{"compound": "ScBN2", "space_group": "#160", "method": "DFT (PBEsol)", "density [g/cm³]": 3.545, "mean nearest-neighbour distance [Å]": 1.700, "unit-cell edge length a [Å]": 2.972, "mean Sc-site bond distance (CN = 4) [Å]": 2.013}
{"compound": "CdGa2SiO6", "space_group": "#187", "method": "DFT (PBEsol)", "density [g/cm³]": 5.365, "mean nearest-neighbour distance [Å]": 1.873, "unit-cell edge length a [Å]": 3.290, "c-axis lattice parameter [Å]": 12.41, "mean Ga-site bond distance (CN = 6) [Å]": 2.130}
{"compound": "CuAl3", "space_group": "#166", "method": "DFT (PBE)", "density [g/cm³]": 3.949, "mean nearest-neighbour distance [Å]": 2.668, "unit-cell edge length a [Å]": 2.834, "c-axis lattice parameter [Å]": 26.20, "mean Cu-site bond distance (CN = 6) [Å]": 2.612}
{"compound": "mercury telluride", "space_group": "#216", "lab value": "density = 8.079 g/cm³ (single crystal, 290 K), a = 6.461 Å (zinc-blende)", "method": "DFT (PBEsol)", "density [g/cm³]": 7.874, "mean nearest-neighbour distance [Å]": 2.822, "unit-cell edge length a [Å]": 6.517, "mean Hg-site bond distance (CN = 4) [Å]": 2.822}
{"compound": "Sc3GaN4", "space_group": "Pmmm", "method": "DFT (PBEsol)", "density [g/cm³]": 5.025, "mean nearest-neighbour distance [Å]": 2.188, "unit-cell edge length a [Å]": 3.124, "cell length b [Å]": 4.452, "c-axis lattice parameter [Å]": 6.194, "mean Ga-site bond distance (CN = 6) [Å]": 2.190}
{"compound": "Al2SbBr", "space_group": "#8", "method": "PBE+D3(BJ)", "density [g/cm³]": 3.820, "mean nearest-neighbour distance [Å]": 2.583, "unit-cell edge length a [Å]": 16.27, "cell length b [Å]": 4.244, "c-axis lattice parameter [Å]": 10.17, "lattice parameter β (conventional cell) [deg]": 108.3}
{"compound": "AuAl", "space_group": "#221", "lab value": "AuAl (monoclinic B31, P21/m): density = 10.7 g/cm³", "method": "DFT (PBE)", "density [g/cm³]": 11.11, "mean nearest-neighbour distance [Å]": 2.791, "unit-cell edge length a [Å]": 3.223, "shortest distance between gold and a neighbouring atom [Å]": 2.791}
{"compound": "BiGa4AlN6", "space_group": "#156", "method": "DFT (PBE)", "density [g/cm³]": 6.449, "mean nearest-neighbour distance [Å]": 1.989, "unit-cell edge length a [Å]": 3.263, "c-axis lattice parameter [Å]": 16.72, "mean Bi-site bond distance (CN = 4) [Å]": 2.369}
{"compound": "MgZn3Se4", "space_group": "#6", "method": "DFT (PBEsol)", "density [g/cm³]": 4.765, "mean nearest-neighbour distance [Å]": 2.454, "unit-cell edge length a [Å]": 6.617, "cell length b [Å]": 4.032, "c-axis lattice parameter [Å]": 7.006, "lattice parameter β (conventional cell) [deg]": 90.03}
{"compound": "In2Ga3AlSb6", "space_group": "#156", "method": "DFT (PBEsol)", "density [g/cm³]": 5.387, "mean nearest-neighbour distance [Å]": 2.687, "unit-cell edge length a [Å]": 4.416, "c-axis lattice parameter [Å]": 21.84, "mean Sb-site bond distance (CN = 4) [Å]": 2.714}
{"compound": "Mg2BiBr", "space_group": "#166", "method": "DFT (PBE)", "density [g/cm³]": 4.928, "mean nearest-neighbour distance [Å]": 2.987, "unit-cell edge length a [Å]": 4.397, "c-axis lattice parameter [Å]": 20.38, "mean Bi-site bond distance (CN = 6) [Å]": 2.911}
{"compound": "nickel phosphorus trisulfide", "space_group": "#12", "lab value": "a = 5.816, b = 10.074, c = 6.621 Å (monoclinic layered, single crystal, 293 K, single-crystal XRD, on the paper's own axes)", "method": "rev-vdW-DF2", "density [g/cm³]": 3.407, "mean nearest-neighbour distance [Å]": 2.124, "unit-cell edge length a [Å]": 5.785, "cell length b [Å]": 10.02, "c-axis lattice parameter [Å]": 6.532, "lattice parameter β (conventional cell) [deg]": 107.0}
{"compound": "rock-salt barium sulfide", "lab value": "density = 4.25 g/cm³ (given as specific gravity), a = 6.388 Å (NaCl type, 294 K)", "method": "DFT (PBE)", "density [g/cm³]": 4.239, "mean nearest-neighbour distance [Å]": 3.213, "unit-cell edge length a [Å]": 6.426, "mean S-site bond distance (CN = 6) [Å]": 3.213}
{"compound": "Hg2Sb2O5", "space_group": "#164", "method": "rev-vdW-DF2", "density [g/cm³]": 8.784, "mean nearest-neighbour distance [Å]": 2.355, "unit-cell edge length a [Å]": 3.504, "c-axis lattice parameter [Å]": 12.88, "mean Hg-site bond distance (CN = 6) [Å]": 2.474}
{"compound": "SrScIr4", "space_group": "#216", "system": "+3% biaxial strain in the (001) plane", "method": "DFT (PBEsol)", "density [g/cm³]": 13.98, "mean nearest-neighbour distance [Å]": 2.736, "shortest Sr–neighbor distance in the first coordination shell [Å]": 3.121, "maximum distance from Sr to its first-shell neighbors [Å]": 3.267, "relative change in the (001) interplanar spacing [%]": -3.925}
{"compound": "Zn2TeS", "space_group": "#115", "method": "DFT (PBEsol)", "density [g/cm³]": 5.177, "mean nearest-neighbour distance [Å]": 2.426, "unit-cell edge length a [Å]": 4.048, "c-axis lattice parameter [Å]": 5.684, "mean Zn-site bond distance (CN = 4) [Å]": 2.477}
{"compound": "Fe4Co3Pt", "space_group": "#65", "method": "DFT (PBE)", "density [g/cm³]": 10.16, "mean nearest-neighbour distance [Å]": 2.475, "unit-cell edge length a [Å]": 5.847, "cell length b [Å]": 11.61, "c-axis lattice parameter [Å]": 2.867, "mean Pt-site bond distance (CN = 14) [Å]": 2.728}
{"compound": "Sn5S2Se2Te", "space_group": "R-3m", "method": "DFT (PBEsol)", "density [g/cm³]": 6.002, "mean nearest-neighbour distance [Å]": 2.943, "unit-cell edge length a [Å]": 4.201, "c-axis lattice parameter [Å]": 51.21, "mean Sn-site bond distance (CN = 6) [Å]": 2.968}
{"compound": "nickel oxide", "space_group": "#131", "lab value": "NiO (NaCl type, Fm-3m): density = 6.8 g/cm³ (pycnometry)", "method": "DFT (PBE)", "density [g/cm³]": 6.168, "mean nearest-neighbour distance [Å]": 1.891, "unit-cell edge length a [Å]": 2.832, "c-axis lattice parameter [Å]": 5.015, "mean Ni-site bond distance (CN = 4) [Å]": 1.891}
{"compound": "CoNiPCl", "space_group": "#156", "method": "DFT (PBE)", "density [g/cm³]": 4.819, "mean nearest-neighbour distance [Å]": 2.215, "unit-cell edge length a [Å]": 3.200, "c-axis lattice parameter [Å]": 7.153, "mean Cl-site bond distance (CN = 4) [Å]": 2.346}
{"compound": "SbB5P6", "space_group": "#38", "method": "PBE+D3(BJ)", "density [g/cm³]": 3.086, "mean nearest-neighbour distance [Å]": 1.905, "unit-cell edge length a [Å]": 6.510, "cell length b [Å]": 3.294, "c-axis lattice parameter [Å]": 18.15, "mean Sb-site bond distance (CN = 3) [Å]": 2.348}
{"compound": "Al4N3Sb", "space_group": "P3m1", "method": "r2SCAN+D3(BJ)", "remark": "doubtful: the cell may not be fully relaxed", "density [g/cm³]": 2.750, "c-axis lattice parameter [Å]": 38.62}
{"compound": "Cr3MoO12", "space_group": "P4mm", "method": "DFT (PBEsol)", "density [g/cm³]": 3.350, "mean nearest-neighbour distance [Å]": 1.689, "unit-cell edge length a [Å]": 4.943, "c-axis lattice parameter [Å]": 9.007, "mean Cr-site bond distance (CN = 5) [Å]": 1.740}
{"compound": "PbFe2OS2", "space_group": "#59", "method": "DFT (PBEsol)", "density [g/cm³]": 6.346, "mean nearest-neighbour distance [Å]": 2.086, "unit-cell edge length a [Å]": 3.553, "cell length b [Å]": 9.336, "c-axis lattice parameter [Å]": 6.295, "mean Pb-site bond distance (CN = 2) [Å]": 2.433}